Simulation summary

NaCl-type tin(II) selenide(110) slab, 8.4 Å film / DFT (r2SCAN) / mean nearest-neighbour (NN) spacing 2.766 angstrom / film thickness (nucleus to nucleus) 6.715 angstrom / separation of the closest pair of atoms 2.765 angstrom
monoclinic SnZrS2Se2 (P2/m) / PBE+D3(BJ) (remark: doubtful) / DOS near E_F (about ±0.2 eV) 0.157 states/eV per atom
orthorhombic cobalt ditelluride (Pnnm), neutral missing tellurium atom (v_Te), 24-atom cell / DFT-PBEsol / DOS near E_F (about ±0.4 eV) 0.645 states/eV per atom
orthorhombic ordered W0.5Mo0.5Si2(100) slab (Cmmm), 9.1 Å film / DFT-PBEsol / DOS near E_F (about ±0.2 eV) 0.456 states/eV per atom
orthorhombic TiCuGe(100) slab (Cmcm), 7.5 Å film / DFT-PBEsol (remark: doubtful: it includes the strain energy of another functional's geometry) / γ_surf 2.03 J m⁻²
spinel zinc gallium oxide, neutral missing zinc atom (v_Zn), 28-atom cell / DFT (r2SCAN) / average outward displacement of the defect's nearest neighbors 0.113 angstrom / greatest distance moved by any host atom 0.123 angstrom
HfTiO4 (C2/m) / SevenNet-l3i5 (machine-learned potential) / formation energy per atom -3.29 eV per atom; vs experiment: HfTiO4 (orthorhombic alpha-PbO2 type, disordered, Pbcn): formation enthalpy -2034 kJ/mol (powder, 298 K, oxide-melt solution calorimetry with tabulated oxide enthalpies)
hexagonal Pb2Mo(0001) slab (P6222), 15.1 Å film / PBEsol0 / calculated energy gap 0.00 eV
tetragonal vanadyl molybdate (P4/n) / r2SCAN+D3(BJ) / maximum local spin moment 0.649 Bohr magnetons; vs experiment: ordered moment 0.41 μB (for V, 2 K, neutron powder diffraction)
Sn2GeSeTe2 (P3m1), Sb substituting for Te (next to 3 Ge and 3 Sn), 1 in 8 / DFT-PBE (remark: doubtful: it includes the strain energy of another functional's geometry) / substitutional energy 0.68 eV
SnTiSe2S2, two-dimensional structure / DFT-PBE / mean nearest-neighbour (NN) spacing 2.544 angstrom / geometric thickness (center to center of the outermost atoms) 3.253 angstrom / lattice constant a 3.578 angstrom / lattice constant b 6.507 angstrom / average bond length from S to its 3 closest atoms 2.520 angstrom / average bond length from Se to its 3 closest atoms 2.672 angstrom
trigonal ordered In0.5Ga0.5P0.5As0.5 (P3m1), neutral missing indium atom (v_In) (next to 4 As), 36-atom cell, from the pure elements / PBE+D4 (remark: doubtful: it includes the strain energy of another functional's geometry) / defect formation enthalpy ΔH_f 2.71 eV
rhombohedral nickel monoaluminide(11-20) slab (R-3m), 9.5 Å film / DFT-PBEsol / mean nearest-neighbour (NN) spacing 2.438 angstrom / film thickness (nucleus to nucleus) 8.266 angstrom / separation of the closest pair of atoms 2.335 angstrom
trigonal Al2CaSi2 (P-3m1), gallium on the silicon site (Ga_Si), 8.33% Ga / DFT-PBEsol / lattice constant a 4.132 angstrom / lattice parameter c 7.035 angstrom / relative change in mean atomic volume 0.589 %
rhombohedral carbon (R-3m), neutral native carbon interstitial (C_i), 36-atom cell / DFT (LDA) (remark: doubtful: the moment doesn't fit the electron count, so bands are partly filled on this k-mesh) / net spin magnetisation per cell 1.394 Bohr magnetons / maximum local spin moment 0.319 Bohr magnetons
orthorhombic NbTa2N3 (Pmc21) / DFT-PBE / DOS near E_F (about ±0.4 eV) 0.124 states/eV per atom
monoclinic SnZr2HfS8 (C2/m) / DFT-PBE / lattice constant a 12.78 angstrom / lattice constant b 7.429 angstrom / lattice parameter c 7.435 angstrom
cubic ordered CdTe0.25S0.75 (P-43m) / PBEsol+D3(BJ) / transverse acoustic velocity v_T in polycrystalline form 1.613 km s⁻¹ / Debye temperature from elastic constants 182.3 K
shandite Sn2Co3S2, bromine on the sulfur site (Br_S), 1 in 8 / DFT-PBEsol / calculated E_LUMO − E_HOMO 0.000 eV
tetragonal cadmium metal(100) slab (I4/mmm), 13.4 Å film / r2SCAN+rVV10 (remark: doubtful: it includes the strain energy of another functional's geometry) / γ_surf 0.73 J m⁻²; vs experiment: Cd (phase not stated): mean surface energy 0.675 J/m² (563 to 573 K)
wurtzite aluminium antimonide(10-10) slab, 15.1 Å film / PBE+D2 (remark: doubtful: it includes the strain energy of another functional's geometry) / γ_surf 0.65 J m⁻²
ZrHf2Se3S3, two-dimensional structure / SevenNet-l3i5 (machine-learned potential) (remark: doubtful: the cell and its end members may not have kept one structure) / mixing enthalpy ΔH_mix with respect to Hf2ZrSe6 and Hf2ZrS6 in the same 2D structure 1.481 meV/atom
monoclinic ordered GaTe0.5Se0.5 (Cm), two-dimensional structure, 1 layer / MACE-MPA-0+D3(BJ) (machine-learned potential) / formation energy per atom -0.35 eV per atom
trigonal ordered MoS0.75SeTe0.25 (P3m1), neutral missing sulfur atom (v_S) (site 1 of 3), 48-atom cell, from the pure elements / PBE+D3(BJ) / defect formation enthalpy ΔH_f 3.59 eV
Hf2TiC3 (P-3m1) / PET-OMAD-S (machine-learned potential) / C44 184.7 GPa / Poisson's ratio (Voigt–Reuss–Hill average) 0.206 / speed of sound (longitudinal, polycrystalline) 6.532 km s⁻¹ / transverse acoustic velocity v_T in polycrystalline form 3.973 km s⁻¹ / Debye temperature from elastic constants 579.3 K
orthorhombic aluminium oxide(010) slab (Pnnm), 19.4 Å film / DFT-PBE / calculated direct band gap 3.219 eV; vs experiment: bulk Al2O3 (α, R-3c): band gap 8.8 eV (300 K)
low quartz (silicon dioxide), (0001)-oriented surface, 16.3 Å film / HSE06@PBE / electron affinity 4.00 eV; vs experiment: SiO2 (phase not stated): electron affinity 0.9 eV
Ru2Pt (R32), Pd substituting for Ru (next to 6 Pt and 6 Ru), 1 in 16 / DFT (r2SCAN) / lattice constant a 4.741 angstrom / lattice parameter c 13.12 angstrom / average bond length at the dopant site (12 nearest neighbors) 2.740 angstrom / relative change in mean atomic volume 0.496 %
C38-type manganese aluminum germanide / DFT-PBE / magnetic moment per atom 0.60 μ_B/atom; vs experiment: saturation moment per atom 0.567 μB (Cu2Sb type, spontaneous moment)
orthorhombic lanthanum monosilicide (Cmcm) / SevenNet-l3i5 (machine-learned potential) / cell volume per atom 25.7 Å3/atom; vs experiment: LaSi (Pnma): volume 25.16 Å³/atom (diffraction)
monoclinic ordered In0.75Ga0.25Te (Pm), two-dimensional structure, 3 layers / PBEsol+D3(BJ) (remark: doubtful) / electron affinity 4.37 eV
K2NaCl3 (P-3m1), (11-20) surface, 4.3 Å film / HSE06@PBE / IP 7.17 eV